First-principles data

LiNbO3-type LiTaO3, +1% uniaxial strain along [1-100] by PET-OMAD-S (machine-learned potential) → atomic volume 10.6 Å3/atom; vs observed: unstrained LiTaO3 (R3c): volume = 10.56 Å³/atom (diffraction)
MgSb2 (space group Cmce) by r2SCAN → ΔE_f -0.19 eV atom⁻¹
ZrTiPd2Si2 (space group R3m), +2.4% biaxial strain in the (11-20) plane, other dimensions held by AM05 → hole effective mass m_h* harmonically averaged over directions 0.740 m_e
Mg6Te5Se (space group C2/m), -2.4% uniaxial strain along [010] by HSE06 → calculated electronic band gap 1.00 eV
Ru3Pd3Al5Sn (space group Cmm2), on the lattice of Ru3Pd3Al5Ga by AM05 → DOS within ~0.4 eV of E_F 0.247 states/eV per atom
Y3Sc3Al2N8 (space group R3m), +1.5% uniaxial strain along [1-100] by PET-OMAD-S (machine-learned potential) → atomic volume 11.7 Å3/atom
Si (space group R-3m) by rev-vdW-DF2 → calculated electronic band gap 0.00 eV; vs observed: Si (crystalline, Fd-3m): band gap = 1.1 eV
Ir4Au5Ni (space group P4/mmm) by PBEsol → DOS within ~0.2 eV of E_F 1.458 states/eV per atom, DOS spin polarization near E_F -4.49 %, largest atomic spin magnetic moment 0.170 μB
CuRuTi2 (space group P4/mmm) by PET-OMat-S (machine-learned potential) → ΔE_f -0.40 eV atom⁻¹
TiGeSe (space group P4/nmm), -0.5% uniaxial strain along [100] by PBEsol+DMFT → calculated electronic band gap 0.00 eV
RuAl2 (space group Cmcm) by optB88-vdW → DOS within ~0.2 eV of E_F 0.422 states/eV per atom, ΔE relative to Fddd 90.38 meV/atom
Si5Ge4Sn (space group Imm2) by GAM → atomic volume 23.2 Å3/atom
Sr2CdZnO2S2 (space group P3m1) by r2SCAN → atomic volume 20.4 Å3/atom
Nb3Si2 (space group P4/mbm) by PBEsol → volumetric mass density 7.127 g/cm3, average nearest-neighbor distance 2.528 Å, a-axis length 6.704 Å, c-axis length 3.472 Å, Nb-site bond distance averaged over the first neighbor shell 2.638 Å
CO2 (space group C2/c) by EV93 (remark: doubtful) → hole effective mass m_h* harmonically averaged over directions 3.471 m_e
Y2Zn2Cd (space group P4/mbm) by PET-OMAD-S (machine-learned potential) → frequency of the lowest Γ-point optical mode (negative values denote imaginary frequencies) 64.67 cm-1
Sr2ZrO2Se2 (space group I4/mmm), on the lattice of Sr2ZrO2S2 by r2SCAN → median optical transition energy 6.532 eV
Ge4SSe3 (space group Pm), +2% uniaxial strain along [010], other dimensions held by rev-vdW-DF2 → hole effective mass m_h* harmonically averaged over directions 0.532 m_e, strain energy per atom 2.254 meV/atom, uniaxial normal stress (compression negative) 1.657 GPa
EuOH (space group R-3m) by SevenNet-l3i5 (machine-learned potential) → ΔE_f -1.66 eV atom⁻¹
Kr (space group P63/mmc) by r2SCAN+rVV10 → E − E_fcc 0.03 meV/atom
Hf4TiS5Se5 (space group P3m1), +2% biaxial strain in the (0001) plane by r2SCAN+D3(BJ) → a-axis length 3.727 Å, c-axis length 29.77 Å, volumetric mass density 6.108 g/cm3, average nearest-neighbor distance 2.585 Å, shortest Se nearest-neighbour distance 2.620 Å, longest Se–neighbour distance in the first coordination sphere 2.675 Å
InAl3AsPSb2 (space group I212121) by r2SCAN → hole effective mass m_h* harmonically averaged over directions 0.214 m_e
FeTl2 (space group I41/amd) by optB88-vdW → DOS within ~0.2 eV of E_F 0.988 states/eV per atom, DOS spin polarization near E_F -70.14 %, largest atomic spin magnetic moment 2.430 μB
Ba3Sc2Cr2As2O5 (space group I4/mmm) by OFR2 → calculated electronic band gap 0.00 eV
Ti2Mn2Ir2GaAl (space group P-4m2), on the lattice of Ti2Mn2Co2GaAl by HSE06 → net spin moment 0.25 Bohr magnetons per atom
Nb4Pt3Rh (space group Pmmm) by r2SCAN+rVV10 → ΔE_f -0.67 eV atom⁻¹
PbCd2HgSe4 (space group C2) by HSE06 → E − E(I-42m ordering) 1.823 meV/atom
2H-ScCuO2 (space group P63/mmc), +0.75% uniaxial strain along [0001] by PBEsol → calculated direct band gap 2.324 eV; vs observed: unstrained ScCuO2 (3-layer polytype, R-3m): optical gap = 3.88 eV (powder, UV-vis absorption spectra)
CeGd2In3 (space group P4/mmm) by PBEsol → atomic volume 25.7 Å3/atom
Hf2WSi2Ge (space group Cmmm) by r2SCAN+SOC → atomic volume 16.5 Å3/atom
FePt3Co8 (space group P2/m) by r2SCAN → calculated electronic band gap 0.00 eV
Ti4N2O5 (space group I4cm) by AM05 → hole effective mass m_h* harmonically averaged over directions 0.688 m_e